Calculated properties

As measured, YMn2O5 (Pbam) has an optical gap of 1.21 eV.
Task: estimate the r2SCAN+U result for mullite-type YMn2O5.
Answer: computed VBM–CBM gap 1.77 eV

Q: What does DFT-HSE06 give for In5P3Te3 (space group Cm)?
A: The computed VBM–CBM gap is 1.03 eV.

Task: estimate the DFT-HSE06 result for In2SnO5 (space group Cmcm).
Answer: computed VBM–CBM gap 2.92 eV

Q: What does DFT-HSE06 give for ScGaO3 (space group R3c)?
A: The computed VBM–CBM gap is 5.72 eV.

Task: estimate the DFT-r2SCAN result for Ca3Y4S8 (space group R-3m).
Answer: computed VBM–CBM gap 0.00 eV

Experiment gives RhBi (P63/mmc) a band gap of 0 eV (B8_1, a metal, no gap).
Task: estimate the DFT-r2SCAN result for NiAs-type RhBi (space group P63/mmc).
Answer: computed VBM–CBM gap 0.00 eV

Task: estimate the DFT-r2SCAN result for Sc5Rh2Ga5 (space group Immm).
Answer: computed VBM–CBM gap 0.00 eV

Q: What does r2SCAN+rVV10 give for CoAl31Bi16P16 (space group C2)?
A: The computed VBM–CBM gap is 0.12 eV.

Q: What does r2SCAN+rVV10 give for η-Nb3Fe3N?
A: The computed VBM–CBM gap is 0.00 eV.

Q: What does DFT-r2SCAN give for AgAsTeO6 (space group P-31c)?
A: The computed VBM–CBM gap is 0.86 eV.

Q: What does B3LYP give for Ba7YW8O32 (space group C2)?
A: The computed VBM–CBM gap is 1.68 eV.

Task: estimate the DFT-HSE06 result for AgHf8Ti15O48 (space group Cm).
Answer: computed VBM–CBM gap 1.68 eV

Experimentally, GeS0.25Se0.75 (alloy, Pnma) has a band gap of 1.27 eV (nanostructure, diffuse reflectance).
Q: What does r2SCAN+rVV10 give for Ge4Se3S (space group Pmn21)?
A: The computed VBM–CBM gap is 0.78 eV.

Task: estimate the DFT-HSE06 result for Li23CuNb8O32 (space group Cm).
Answer: computed VBM–CBM gap 3.30 eV

Task: estimate the DFT-HSE06 result for YSbSe3 (space group R3m).
Answer: computed VBM–CBM gap 1.27 eV

Task: estimate the DFT-r2SCAN result for Hf4GeSi7 (space group P-1).
Answer: computed VBM–CBM gap 0.00 eV

Task: estimate the r2SCAN0 result for SnSiO3 (space group P2/c).
Answer: computed VBM–CBM gap 4.25 eV

Task: estimate the DFT-HSE06 result for Sr3Ga2O6 (space group R-3c).
Answer: computed VBM–CBM gap 4.57 eV

Q: What does GW (G0W0@r2SCAN) give for TiNF (space group Pmmn) (start: r²SCAN)?
A: The computed VBM–CBM gap is 1.87 eV.

Task: estimate the r2SCANh result for NdGaSb2 (space group I-42d) (remark: 4f levels left out).
Answer: computed VBM–CBM gap 0.00 eV

Q: What does DFT-HSE06 give for La3AlO6 (space group Cmc21)?
A: The computed VBM–CBM gap is 5.84 eV.

Task: estimate the DFT-HSE06 result for Y16BC7S8 (space group P-1).
Answer: computed VBM–CBM gap 0.11 eV

Task: estimate the r2SCAN+rVV10 result for RuGa15Si8Te8 (space group C2).
Answer: computed VBM–CBM gap 0.00 eV

Task: estimate the r2SCAN+rVV10 result for Ca2Ni7P4 (space group Pmn21).
Answer: computed VBM–CBM gap 0.00 eV

Q: What does DFT-r2SCAN give for Y3Ni4Ge4 (space group Immm)?
A: The computed VBM–CBM gap is 0.00 eV.

Q: What does DFT-r2SCAN give for YPaRh2 (space group Fm-3m)?
A: The computed VBM–CBM gap is 0.00 eV.

Task: estimate the an optimally tuned hybrid with spin-orbit coupling result for AgZnGaS3 (space group Cm).
Answer: computed VBM–CBM gap 2.37 eV

Task: estimate the HSEsol result for Cd8Al8BiSb7Te8 (space group P1).
Answer: computed VBM–CBM gap 1.66 eV

Q: What does DFT-HSE06 give for Ag2HgSnSe4 (space group I-4)?
A: The computed VBM–CBM gap is 0.54 eV.

Task: estimate the an optimally tuned hybrid with spin-orbit coupling result for PbZrO4 (space group I41/a).
Answer: computed VBM–CBM gap 3.09 eV

Q: What does G0W0 with spin-orbit coupling give for Pb2ZrTiO6 (space group P4mm)?
A: The computed VBM–CBM gap is 3.60 eV.

As measured, Ba0.5Sr0.5TiO3 (alloy, Pm-3m) has an optical gap of 3.96 eV (film).
Task: estimate the r2SCANh result for BaSrTi2O6 (space group I4mm).
Answer: computed VBM–CBM gap 3.11 eV